| Compound | Space group | System | experimental value | Functional | Result |
|---|---|---|---|---|---|
| Cd3ZnS3Te | No. 156 | - | - | HSE06 hybrid DFT | calculated smallest direct gap 0.648 eV |
| La6AgAuO12 | No. 12 | biaxial ε_∥ = -4.5%, (001) plane | - | HSE06 hybrid DFT | calculated smallest direct gap 2.715 eV; energy relative to the unstrained cell 55.71 meV/atom; mean in-plane stress, positive in tension -13.02 GPa |
| C20H14S2 | P21/c | at 4 GPa | - | DD-RSH-CAM | calculated smallest direct gap 2.012 eV |
| WRuNiSi3 | R3m | - | - | HSE06 hybrid DFT | calculated smallest direct gap 0.723 eV |
| RbLaSe2 | R-3m | - | - | HSE06 hybrid DFT | calculated smallest direct gap 3.463 eV; shear modulus (Hill average) 19.98 GPa; Young's modulus (Hill average) 49.99 GPa; elastic constant C11 67.86 GPa; elastic constant C12 20.37 GPa; elastic constant C13 19.11 GPa |
| C28H12F4N4O2S2 | No. 2 | under 2 GPa pressure | - | HSE06+D3(BJ) | calculated smallest direct gap 0.793 eV |
| AlN | No. 160 | - | AlN (F-43m): smallest direct gap = 5.93 eV (film, spectroscopic ellipsometry) | HSE06 hybrid DFT | calculated smallest direct gap 5.596 eV |
| chalcopyrite CuGaSe2 | I-42d | - | band gap = 1.7 eV (chalcopyrite) | r2SCAN meta-GGA | calculated smallest direct gap 0.560 eV |
| C5FeO5 | C2/c | - | - | DD-PBE0 | calculated smallest direct gap 6.906 eV |
| C8H18N2Te4 | No. 12 | - | - | DFT-LDA | calculated smallest direct gap 1.058 eV |
| BaAs2O6 | C2/c | - | - | HSE06 hybrid DFT | calculated smallest direct gap 5.014 eV |
| SnBiTe3 | No. 162 | - | - | r²SCAN+D3(BJ) | calculated smallest direct gap 0.281 eV |
| α-SrSiO3 | - | - | - | DFT (PBEsol) | calculated smallest direct gap 4.678 eV |
| C4HN5 | No. 14 | (010)-plane biaxial strain: +2.4%, cell clamped out of plane | - | r²SCAN+D3(BJ) | calculated smallest direct gap 4.368 eV |
| CrGe2 | No. 180 | in the unit cell of CrSi2 | - | LAK | calculated smallest direct gap 0.840 eV |
| ZnSc4As4S | No. 160 | - | - | EV93 | calculated smallest direct gap 1.616 eV |